Calculated properties

r2SCAN meta-GGA run on SrZr3N4 (space group R-3m), (0001) facet finished: γ_surf = 1.2 J m-2
DD-r2SCANH with spin-orbit coupling run on scheelite-type NaTcO4 (space group I41/a) finished: difference between the lowest direct and fundamental band gaps (E_dir − E_g) in DD-r2SCANH = 0.00 eV
r2SCAN meta-GGA run on KNbO2(SeO4)·H2O (space group P21/c), (100) facet finished: ionization potential = 6.2 eV
DD-RSH-CAM with spin-orbit coupling run on ilmenite-type NaNbO3 (space group R-3) finished: calculated excess of the smallest direct bandgap over the fundamental bandgap at the DD-RSH-CAM level = 0.00 eV
r2SCAN meta-GGA run on Y3Pd2Zn9 (space group Immm), (123) facet finished: γ_surf = 1.3 J m-2
r2SCAN meta-GGA run on V2Mn3Al (space group Cmmm) finished: principal plasma energy ratio ħω_p,mid/ħω_p,max = 0.95, solar absorptance α_s (flat surface) = 48 %, visible light transmittance of a film 10 nm thick = 20 %, plasmonic figure of merit −ε′/ε″ at 633 nm = 0.00, R(633 nm) = 50 %, ΔR between polarizations at 633 nm = 1 points
HSE06 hybrid DFT run on Ag2GeTeS2 (space group Cc) finished: calculated smallest direct gap = 1.39 eV
r2SCAN+rVV10 run on GaSnSb (space group I4mm) finished: density = 6.93 g/cm3, decomposition energy (negative if stable) = 337 meV per atom, energy of cohesion = 2.90 eV/atom, total density of states (TDOS) at E_F = 0.44 per eV per atom
Boltzmann equation in r2SCAN run on MgZnS2 (space group P-4m2) finished: relative coherence contribution to the lattice thermal conductivity at 300 K (BTE, r2SCAN) = 0.51 %, lattice thermal conductivity anisotropy ratio κ_max/κ_min at 300 K (BTE, r2SCAN) = 1.26, κ_lat along the lowest-conductivity axis (T = 300 K, r²SCAN) = 15.1 W/m·K, average phonon linewidth-to-frequency ratio at 300 K from the Boltzmann transport equation with r2SCAN = 0.96 %, average lattice thermal conductivity at 300 K from the Boltzmann transport equation with r2SCAN = 17.67 W/m·K
HSE06 hybrid DFT run on CdZn4Se5 (space group I-4m2) finished: calculated smallest direct gap = 2.06 eV, calculated band-gap energy (incl. SOC) = 1.92 eV, density = 5.26 g/cm3, decomposition energy (negative if stable) = 8 meV per atom; vs measured: Cd0.2Zn0.8Se (alloy, zincblende, F-43m): band gap = 2.37 eV (film, 300 K, spectroscopic ellipsometry)
r2SCAN meta-GGA run on Pr2C2H (space group C2/c) finished: enthalpy of formation = -0.4 eV/atom
r2SCAN+U with independent particles and r2SCAN+U's gap, where absorption reaches 1 per μm run on K2Cr4O13 (space group Pc) finished: optical absorption edge taken at α = 1 μm⁻¹ = 2.45 eV